First-principles data

- AlGeSb (P-3m1): PET-MAD-S 1.6 (machine-learned potential) (remark: without LO-TO splitting) highest optical phonon frequency at Γ 407 cm⁻¹
- ordered Ba₁.₅Sr₀.₅SnO₃ (P3̄m1): SevenNet-0 (machine-learned potential) (remark: without LO-TO splitting) highest optical phonon frequency at Γ 621 cm⁻¹
- Y₃C₂ (R3̄m): hybrid DFT (HSE06) (remark: without LO-TO splitting) highest optical phonon frequency at Γ 555 cm⁻¹
- C₅H₅NO₃S (P2₁/c), under 4 GPa: PET-OMat-S+D3(BJ) (machine-learned potential) (remark: without LO-TO splitting) highest optical phonon frequency at Γ 3250 cm⁻¹
- RhBaO₆Cl (P312): MACE-MPA-0 (machine-learned potential) (remark: without LO-TO splitting) highest optical phonon frequency at Γ 615 cm⁻¹
- W2GaC (R-3m): SevenNet-0 (machine-learned potential) (remark: doubtful: it relaxed to a cell whose proportions differ from the given one's by over 8%; without LO-TO splitting) highest optical phonon frequency at Γ 610 cm⁻¹
- NiCoGeSi₃ (R3m): MACE-MPA-0 (machine-learned potential) (remark: without LO-TO splitting) highest optical phonon frequency at Γ 354 cm⁻¹
- ordered Sr₀.₅Ca₀.₅PtO₃ (C2/m): SevenNet-0 (machine-learned potential) (remark: without LO-TO splitting) highest optical phonon frequency at Γ 671 cm⁻¹
- 2H-indium(III) arsenide: PET-OMat-S+D3(BJ) (machine-learned potential) (remark: without LO-TO splitting) highest optical phonon frequency at Γ 209 cm⁻¹; vs lab value: InAs (P63mc): highest zone-centre phonon = 217.2 cm⁻¹ (nanostructure, 78 K, Raman scattering)
- Cu₅SrTe₆ (C2/m): PET-MAD-S 1.6 (machine-learned potential) (remark: without LO-TO splitting) highest optical phonon frequency at Γ 232 cm⁻¹
- TaNbGe (I4/mmm): MACE-MPA-0 (machine-learned potential) (remark: without LO-TO splitting) highest optical phonon frequency at Γ 247 cm⁻¹
- GaMoOF₂ (P4/mmm): SevenNet-l3i5 (machine-learned potential) (remark: without LO-TO splitting) highest optical phonon frequency at Γ 388 cm⁻¹
- YIr3Si2 (P6/mmm): PET-OMat-S (machine-learned potential) (remark: without LO-TO splitting) highest optical phonon frequency at Γ 451 cm⁻¹
- Mn5Hg (Cmmm): DFT (PBEsol) (remark: without LO-TO splitting) highest optical phonon frequency at Γ 317 cm⁻¹
- Cu₃Rh₅ (Cmmm): hybrid DFT (HSE06) (remark: without LO-TO splitting) highest optical phonon frequency at Γ 238 cm⁻¹
- B2 CdAg: DFT (r2SCAN) (remark: without LO-TO splitting) highest optical phonon frequency at Γ 130 cm⁻¹
- Sn₂HgLu (P4/nmm): PET-OMAD-S (machine-learned potential) (remark: without LO-TO splitting) highest optical phonon frequency at Γ 137 cm⁻¹
- AlCu₂Ti (P6₃/mmc): DFT (PBEsol) (remark: without LO-TO splitting) highest optical phonon frequency at Γ 357 cm⁻¹
- SrFeSb2O6 (R3): DFT (PBEsol) (remark: without LO-TO splitting) highest optical phonon frequency at Γ 593 cm⁻¹
- Hg4P6N12S (I-43m): PET-OMat-S (machine-learned potential) (remark: without LO-TO splitting) highest optical phonon frequency at Γ 1109 cm⁻¹
- Zn₂MgBa (R3m): PET-OMat-S (machine-learned potential) (remark: without LO-TO splitting) highest optical phonon frequency at Γ 220 cm⁻¹
- RbCsO6 (Cmmm): MACE-MPA-0 (machine-learned potential) (remark: doubtful: it relaxed to a cell whose proportions differ from the given one's by over 8%; without LO-TO splitting) highest optical phonon frequency at Γ 1245 cm⁻¹
- CoRu₂Mo (Cmcm): MACE-MPA-0 (machine-learned potential) (remark: without LO-TO splitting) highest optical phonon frequency at Γ 209 cm⁻¹
- Ni₃Co₃PdMn (Amm2): PET-OMat-S (machine-learned potential) (remark: without LO-TO splitting) highest optical phonon frequency at Γ 260 cm⁻¹
- Be₂Si₂BiAs₃ (C2): SevenNet-l3i5 (machine-learned potential) (remark: without LO-TO splitting) highest optical phonon frequency at Γ 484 cm⁻¹
- ordered Sn₀.₂₅Ge₀.₇₅Te (R3̄m): SevenNet-0 (machine-learned potential) (remark: without LO-TO splitting) highest optical phonon frequency at Γ 162 cm⁻¹
- RbHgTlCl6 (P312): DFT (PBEsol) (remark: without LO-TO splitting) highest optical phonon frequency at Γ 241 cm⁻¹
- gallium orthotantalate (C2/m): PET-OMat-S (machine-learned potential) (remark: without LO-TO splitting) highest optical phonon frequency at Γ 905 cm⁻¹
- AlLu₄Mg₃ (P4/mmm): DFT (PBEsol) (remark: without LO-TO splitting) highest optical phonon frequency at Γ 233 cm⁻¹
- K2CaI4 (I4/mmm): PET-MAD-S 1.6+D3(BJ) (machine-learned potential) (remark: without LO-TO splitting) highest optical phonon frequency at Γ 212 cm⁻¹
- Sn3Mn3Se2Te4 (P3m1): SevenNet-0 (machine-learned potential) (remark: doubtful: it relaxed to a cell whose proportions differ from the given one's by over 8%; without LO-TO splitting) highest optical phonon frequency at Γ 208 cm⁻¹
- ordered Ta₀.₈₇₅Nb₀.₁₂₅ (Pmmm): MACE-MPA-0 (machine-learned potential) (remark: without LO-TO splitting) highest optical phonon frequency at Γ 175 cm⁻¹